Calculated properties

We ran PET-OMat-S+D3(BJ) (machine-learned potential) on rhombohedral AsHSr in R3m (-1.5% biaxial strain in the (0001) plane) and found that its volume is 21 Å³/atom.

We ran r²SCAN on trigonal CsGe2KSb2 in P3m1 (on the lattice of CsKGe2As2) and found that its mean distance to the nearest neighbour is 2.886 Å and its mean distance from the Sb site to its 3 nearest neighbours is 2.642 Å.

When ilmenite CdO3Sn in R-3 (+2% uniaxial strain along [11-20]) is calculated with HSE06, the calculated smallest direct gap is 2.818 eV, the energy relative to the unstrained cell is 2.949 meV/atom and the uniaxial stress, positive in tension is 3.699 GPa. Experiment gives unstrained CdO3Sn (ilmenite, R-3) a band gap of 3.07 eV.

We ran PBEsol on monoclinic Co4Fe3Pd in Pm (-0.75% biaxial strain in the (001) plane) and found that its density of states within about 0.2 eV of the Fermi level is 0.858 states/eV per atom, its spin polarisation near the Fermi level is -61.94 %, its largest spin moment on one atom is 2.645 μB, its energy relative to the unstrained cell is 0.546 meV/atom and its mean in-plane stress, positive in tension is -1.054 GPa.

When triclinic BrCl2Cu3Te6 in P1 is calculated with PET-OMat-S (machine-learned potential) (remark: without LO-TO splitting), the top optical phonon is 212 cm-1.

When Zn6SSe2Te3 in Pm is calculated with r²SCAN, the calculated smallest direct gap is 1.502 eV.

We ran r²SCAN on hexagonal AlAuNiPd3 in P-6m2 and found that its energy of formation is -0.2 eV/atom.

We ran r²SCAN on Pb2Zn2SeTe3 in P-4m2 (at 1.5 GPa) and found that its onset of strong absorption (10 per μm) is 1.599 eV, its reflectance at 589 nm is 37.47 %, its refractive index at 589 nm is 3.881, its extinction coefficient at 589 nm is 1.000, its refractive index at 193 nm is 1.319 and its extinction coefficient at 193 nm is 1.762.

When triclinic C10H11NTe in P-1 is calculated with HSE06+D3(BJ), the calculated smallest direct gap is 3.802 eV and the hole mass (harmonic mean over directions) is 3.195 m_e.

When tetragonal Al7Ba2Sn in P-4m2 (on the lattice of Ba2Ga7Sn) is calculated with optPBE-vdW, the density of states within about 0.2 eV of the Fermi level is 0.305 states/eV per atom.

When WIr in Cmmm is calculated with LDA, the density of states within about 0.2 eV of the Fermi level is 0.733 states/eV per atom and the mean Fermi velocity is 4.134 10⁵ m/s.

When orthorhombic Br2ClTi in Amm2 (-0.5% biaxial strain in the (100) plane) is calculated with rev-vdW-DF2, the energy relative to the unstrained cell is 0.146 meV/atom and the mean in-plane stress, positive in tension is -0.137 GPa.

We ran r²SCAN on HfPo in P63/mmc and found that its bulk modulus is 86 GPa.

We ran PET-MAD-S 1.6 (machine-learned potential) on tetragonal Ba2H2S in I4/mmm and found that its energy of formation is -1.3 eV/atom.

We ran r²SCAN on tetragonal RhSc in P4/mmm and found that its bulk modulus is 150 GPa.

When tetragonal AlFeSn in I4mm is calculated with r²SCAN, the bulk modulus is 125 GPa.

When monoclinic Cs2InSb in P2_1/m (+0.5% uniaxial strain along [010]) is calculated with HSE06, the longest distance from In to its first shell of neighbours is 2.936 Å and the mean transverse strain is -0.114 %.

When LiIrSi2O6 in R3 is calculated with vdW-DF3-opt1, the calculated smallest direct gap is 2.686 eV.

We ran r²SCAN on tetragonal FeLuSi in P4/nmm and found that its lowest optical phonon at the zone centre (negative if imaginary) is 99.70 cm⁻¹.

When hexagonal GaInO3 is calculated with HSE03, the calculated band gap is 3.0 eV. In experiments on GaInO3 (β-Ga2O3 type, C2/m), the band gap is 3.3 eV (approximate).

We ran r²SCAN+D3(BJ) on trigonal HfSe4Sn in P-3m1 (+2% biaxial strain in the (0001) plane, other dimensions held) and found that its mean distance to the nearest neighbour is 2.706 Å, its shortest distance from Sn to its first shell of neighbours is 2.723 Å and its longest distance from Sn to its first shell of neighbours is 2.723 Å.

When trigonal As3In4N in P3m1 (+3% uniaxial strain along [0001], other dimensions held) is calculated with r²SCAN+rVV10, the density of states within about 0.2 eV of the Fermi level is 0.096 states/eV per atom, the energy relative to the unstrained cell is 9.100 meV/atom and the uniaxial stress, positive in tension is 3.793 GPa.

When monoclinic Ge4Lu3Sc in Cm (+2% biaxial strain in the (010) plane, other dimensions held) is calculated with HSE06, the calculated band gap is 0.0 eV.

We ran GLLB-SC on wurtzite AlN in P6_3mc (+3.38% shear strain between [11-20] and [1-100]) and found that its mean electron mass is 0.32 m_e.

We ran MGGAC on triclinic C6H5BrN2 in P-1 and found that its calculated smallest direct gap is 2.521 eV.

When tetragonal Co3Cu2Ni in P4mm (+1% biaxial strain in the (001) plane, other dimensions held) is calculated with r²SCAN, the net moment is 1.0 μB/atom.

When cubic AlNbO6Sr2 in Fm-3m (+2.25% biaxial strain in the (111) plane, other dimensions held) is calculated with HSE06, the calculated smallest direct gap is 4.432 eV, the energy relative to the unstrained cell is 16.03 meV/atom and the mean in-plane stress, positive in tension is 9.256 GPa.

When tetragonal AgPt5Se in P4/mmm is calculated with r²SCAN+rVV10, the volume is 16 Å³/atom.

We ran PET-OMat-S (machine-learned potential) on hexagonal CaRh5 in P6/mmm and found that its shear modulus (Hill average) is 63.70 GPa, its Young's modulus (Hill average) is 167.9 GPa, its elastic constant C11 is 225.8 GPa, its elastic constant C12 is 103.5 GPa, its elastic constant C13 is 100.4 GPa and its elastic constant C33 is 347.1 GPa.

When hexagonal MnNiSi (at 6 GPa) is calculated with SOGGA11, the calculated band gap is 0.0 eV.

When tetragonal AlIn2Se4 in P-42_1m is calculated with PET-OMat-S (machine-learned potential), the volume is 30 Å³/atom.

When Fe2B in I4/mcm (spins parallel) is calculated with PBEsol, the volume is 9 Å³/atom. Measurements on Fe2B (I4/mcm) find a volume of 9.24 Å³/atom (diffraction).